Simulation summary

optB88-vdW gives a neutral Pd vacancy in KPdH (space group Cmcm) (36-atom cell, from the pure elements) (remark: doubtful: it includes the strain energy of another functional's geometry) an energy of formation of 0.4 eV.
PET-OMAD-S (machine-learned potential) predicts that Sc8Bi3SbS4 (space group Fmm2) has a volume of 22 Å³ per atom.
SCAN+rVV10 predicts that a Ge atom occupying a C lattice site (Ge_C) in AcCN2F (space group P2_1/m, no. 11) (1 in every 6 substituted) (remark: doubtful: it includes the strain energy of another functional's geometry) has a ΔE_sub of 3.4 eV.
HISS predicts that ordered Mg0.75Zn0.25O (100) (space group P4/nmm, no. 129) (4.5 Å thick layer) has a calculated E_gap of 2.5 eV.
optB88-vdW gives a Bi atom occupying a Sn lattice site (Bi_Sn) (site 2 of 3) in intermetallic La2Pt3AgSn4 (space group P-4m2, no. 115) (1 in every 16 substituted) (remark: doubtful: it includes the strain energy of another functional's geometry) a ΔE_sub of 0.8 eV.
hybrid DFT (HSE06) gives a two-dimensional crystal of FeNiSe4 (iron nickel selenide) (space group C2/m, no. 12) (1 ML) (remark: doubtful: it includes the strain energy of another functional's geometry) a ΔEf of -0.2 eV/atom.
DFT (r2SCAN) gives NiPt3TiSi3 (space group Cmm2) a density of states N(E) averaged over approximately EF ± 0.4 eV of 0.499 states/eV per atom.
In experiments on NbReS4 (alloy, P-6m2), the optical gap is 1.03 eV (1 layer, FTIR absorption onset). HSEsol predicts that a sheet of NbReS4 (space group P-1) (2 layers) (remark: doubtful) has a calculated E_gap of 0.3 eV.
hybrid DFT (HSE06) gives a slab model of the (100) surface of intermetallic Pd2Au2Bi (thickness: approx. 14 Å, indexing: ordered cell, substitution: Ag for outermost Au) a calculated E_gap of 0.0 eV.
DFT (LDA) gives a neutral As interstitial in In2GaAs3 (space group P21) (24-atom cell) (remark: doubtful) a net μ_spin per cell of 0.000 μB and a largest local spin magnetic moment μ_spin of 0.000 μB.
DFT (r2SCAN) predicts that Se substituting for Cl in Ba2H2O2ClI (space group P3m1) (1 in 4) has a ΔE_sub of 3.5 eV.
DFT (r2SCAN) gives intermetallic TiMo2Ga2 (100) (space group P4/mbm, no. 127) (13.3 Å thick layer) a density of states N(E) averaged over approximately EF ± 0.2 eV of 0.678 states/eV per atom.